Simulation summary

formula; space group; system; theory; remark; volume per atom [Å³ per atom]; lab value
C7H6BrN3O4S2; P1, No. 1; -; rVV10; doubtful: the cell isn't fully relaxed; 11.5; -
C4H12I4N2; P-1, No. 2; external pressure of 4 GPa; DFT (PBEsol); -; 11.7; C4H12I4N2 (P-1) at ambient pressure: volume 14.74 Å³/atom (295 K, diffraction)
Rh5PtNi4; P3m1, No. 156; [0001] axis strained uniaxially by -1.2%; HSE06 hybrid DFT; doubtful; 13.2; -
HfV5Cr2; I4/mmm, No. 139; -; SevenNet-l3i5 (machine-learned potential); -; 14.0; -
In2AsAl2P5; I-4m2, No. 119; -; DFT (PBEsol); -; 22.4; -
LaGdNi4Ga2; P-6m2, No. 187; -; DFT (PBEsol); -; 16.9; -
UCuP2; I4/mmm; +3% biaxial strain in the (001) plane; PET-OMat-S (machine-learned potential); -; 16.9; -
Pd10SeS7; P1, No. 1; [010] axis strained uniaxially by -2%; PET-OMat-S (machine-learned potential); -; 17.2; -
B4P3Sb; Amm2, No. 38; -; revTPSS; -; 13.1; -
C7H16F3NO3S; P-1; at 0.5 GPa; rVV10; doubtful: the cell isn't fully relaxed; 9.0; C7H16F3NO3S (P-1) at ambient pressure: volume 10.01 Å³/atom (173 K, diffraction)
Ba2Mg4Ni2ZnCd; P4mm, No. 99; -; r2SCAN meta-GGA; -; 24.5; -
Cs2InBiBr6; Fm-3m, No. 225; under biaxial strain of +1% in the (001) plane; r2SCAN meta-GGA; -; 41.9; -